Computed values

InAlP2 [Cm, #8]; GW (G0W0 from PBE); computed direct band gap: 2.352 eV; vs experiment: In0.5Al0.5P (zincblende random alloy, F-43m): smallest direct gap = 2.6 eV (film, low-temperature optical absorption)
Sc4SiO8 [C2/m], at 1.5 GPa; DFT-r2SCAN; harmonic mean of the directional hole effective masses: 1.929 m₀
zincblende zinc(II) sulfide; DFT-PBE; cell parameter a: 5.435 Å; calculated density: 4.032 g/cm^3; average nearest-neighbor distance: 2.353 Å; minimum distance from S to its nearest neighbors: 2.353 Å; d_max from S to its first coordination shell: 2.353 Å; vs experiment: a = 5.41 Å (quoted from Landolt-Börnstein), density = 4.09 g/cm³ (α, cubic, 293 K)
PtGe2 [Pnnm]; optB88-vdW; density of states within about 0.2 eV of the Fermi energy: 0.365 states/eV per atom
Cu2InAlO4 [C2/m, #12], +1% biaxial strain in the (001) plane; DFT-r2SCAN; E(ε) − E(0): 2.262 meV/atom; average in-plane stress (tensile positive): 3.062 GPa
MnNiTi2O6 [R3, #146]; PBE+U; maximum local spin moment: 4.580 Bohr magnetons
Cd3S2Se [Cm], -0.75% biaxial strain in the (100) plane; DFT-PBEsol; d_max from Cd to its first coordination shell: 2.628 Å; ε_zz (z normal to the (100) plane): 0.923 %
PbSiGe2 [P-4m2, #115], +1.2% uniaxial strain along [100]; DFT-PBEsol (remark: doubtful); density of states within about 0.2 eV of the Fermi energy: 0.098 states/eV per atom
SnGeSi [Imm2, #44]; DFT-r2SCAN; cell volume per atom: 25.5 Å^3/atom
Ga4P3As [Amm2, #38], at 1.5 GPa; DFT-r2SCAN; harmonic mean of the directional hole effective masses: 0.206 m₀
Al2S3 [R-3c]; DFT-PBE; average electron effective mass: 0.46 m₀
Zn2Cd3Sn3O8 [C2, #5]; PBE+D3; computed band gap: 0.78 eV